Simulation summary

ordered GeSe0.75Te0.25 in No. 6, -1% (001) biaxial strain
functional: rev-vdW-DF2
remark: doubtful: the gap is so narrow that the bands may be inverted
electron effective mass: 0.23 m_e

Cr3Ge2 in P-6m2
functional: DFT (r2SCAN)
lowest optical phonon at the zone centre (negative if imaginary): 113.0 cm⁻¹

GaC6 in No. 191
functional: DFT (PBE)
formation energy: 0.11 eV/atom

SrCaGe in No. 62, keeping the SrCaSn lattice
functional: DFT (PBE)
remark: doubtful: the gap is so narrow that the bands may be inverted
hole mass (harmonic mean over directions): 0.292 m_e

Ga3AlN4 in Cm, -1% biaxial strain in the (010) plane
functional: DFT (PBE)
energy relative to the unstrained cell: 2.762 meV/atom
mean in-plane stress, positive in tension: -3.754 GPa

AuO2F6 in No. 2, P = 2 GPa
functional: optB88-vdW
volume: 11.9 Å³/atom
observed: AuO2F6 (P-1) at ambient pressure: volume 13.27 Å³/atom (diffraction)

Mo2S2SeTe in No. 156, -3% (0001) biaxial strain
functional: HSE06@PBE
computed band gap: 0.98 eV

Ti2AlC MAX phase, P = 3 GPa
functional: DFT (LDA)
density of states within about 0.2 eV of the Fermi level: 0.334 states/eV per atom

GeSi6C in No. 6
functional: PW91
density of states within about 0.2 eV of the Fermi level: 0.087 states/eV per atom

PdNi2 in No. 164, +1% uniaxial deformation along [0001]
functional: DFT (PBEsol)
remark: doubtful: the run may have ended in a false, metastable or unconverged electronic or spin state
magnetic moment: 0.00 μB/atom

W4AlN5 in I4/m, at 3 GPa
functional: DFT (PBEsol)
volume: 9.7 Å³/atom

Cr3Os in No. 223
functional: TPSS
density of states within about 0.2 eV of the Fermi level: 1.343 states/eV per atom